silver scandium oxide (AgScO2) (P6_3/mmc) by vdW-DF3-opt2 -> theoretical E_gap 2.18 eV; vs experiment: AgScO2 (R-3m): optical gap 3.8 eV (powder, diffuse reflectance)
Er-Au-Cu compound ErAuCu4 (F-43m), biaxial ε∥ = -2.4%, (001) plane by HSE -> theoretical E_gap 0.00 eV
V4C3O (Cmmm) by HSE -> theoretical E_gap 0.00 eV
Sb2Al3P5 (I-4m2), at 3 GPa by HISS -> theoretical E_gap 0.00 eV
wurtzite SiGe (P63mc), +1.2% shear strain between [11-20] and [0001] by RS-DDH -> theoretical E_gap 0.86 eV; vs experiment: Si0.5Ge0.5 (alloy, amorphous): optical gap 1.45 eV (film, hydrogenated a-Si,Ge:H, about 50 at.% Ge, glow discharge, Tauc plot)
calcium magnesium phosphide (CaMg5P4) (P-3m1) by mBJ -> theoretical E_gap 1.89 eV
francium sodium iodide (FrNa3I4) (Cmmm) by DD-RSH-CAM -> theoretical E_gap 5.47 eV
hafnium tantalum nickel silicide (HfTaNi4Si4) (Cmmm), at 5 GPa by HSE -> theoretical E_gap 0.00 eV
indium gallium aluminum arsenide (InGa2Al2As5) (Cm) by r²SCAN0 -> theoretical E_gap 2.44 eV
sodium lithium zirconium oxide (Na2Li2ZrO4) (C2/m) by GGA-PBEsol -> theoretical E_gap 3.48 eV
zinc aluminum bismuth oxide (Zn2AlBiO6) (R3), biaxial ε∥ = -1%, (11-20) plane by HSE -> theoretical E_gap 2.49 eV
lutetium aluminum oxide (LuAlO3) (P2_1/m) by HSE -> theoretical E_gap 5.51 eV
LaCo2Ga2B (P4/mmm), +3.38% shear strain between [100] and [001] by GGA-PBEsol -> theoretical E_gap 0.00 eV
Ba2LuVO6 (Fm-3m), on the lattice of Ba2ScVO6 by DSH -> theoretical E_gap 3.76 eV
magnesium tin telluride (MgSn5Te6) (C2/m) by M06-SX -> theoretical E_gap 0.53 eV
Th4Si3GeSe4 (C2/m) by r²SCAN -> theoretical E_gap 0.00 eV
α-IrV (Cmmm), +2.4% strain applied along the [010] axis by HSE12s -> theoretical E_gap 0.00 eV
indium gallium aluminum antimonide (InGa2AlSb4) (I-4) by r²SCAN -> theoretical E_gap 0.68 eV
Pt-Au compound Pt3Au2 (R-3m) by BLYP -> theoretical E_gap 0.00 eV
Ti6GeSi (P-6m2) by HSE -> theoretical E_gap 0.00 eV
CuNb2CS2 (P3m1) by HSE12s -> theoretical E_gap 0.00 eV
AgTe2 (C2/c) by r²SCAN -> theoretical E_gap 0.00 eV
Rb2Li2SSe (P4mm), on the lattice of K2Li2SSe by CAM-B3LYP -> theoretical E_gap 6.75 eV
InAl3Sb4 (P3m1), +3% biaxial strain in the (11-20) plane, other dimensions held by MGGAC -> theoretical E_gap 1.37 eV